1. MgZrRhIn (F$\bar{4}$3m, #216): LDA volume 17 Å3/atom
2. TaCoGe (F$\bar{4}$3m, #216): r2SCAN volume 15 Å3/atom
3. Pb$_{4}$ZnSeTe$_{4}$ (I4/mmm, #139): WC volume 31 Å3/atom
4. BaPd$_{2}$Sb$_{2}$ (I4/mmm, #139): SG4 volume 24 Å3/atom
5. BaAgPO$_{4}$ (P$\bar{4}$2c, #112): r2SCAN volume 20 Å3/atom
6. TaTiSe$_{4}$ (P$\bar{3}$m1, #164): rev-vdW-DF2 volume 22 Å3/atom
7. Zn7HgSe7Te (P3m1), +1% uniaxial strain along [0001]: Stillinger-Weber (force field) volume 24 Å3/atom
8. In$_{3}$Ga$_{2}$NAs$_{4}$ (Cm, #8): PET-OMAD-S (machine-learned potential) volume 23 Å3/atom
9. face-centered cubic tantalum metal: PBEsol volume 18 Å3/atom [expt.: Ta (P-421m): volume 18.44 Å³/atom (295 K, diffraction)]
10. CaLaGeSn (Amm2): SG4 volume 28 Å3/atom
11. SnPdTe$_{3}$Se (P3m1, #156): r2SCAN volume 27 Å3/atom
12. Mg$_{2}$Zn$_{2}$Se$_{3}$Te (P3m1, #156): BEEF-vdW volume 27 Å3/atom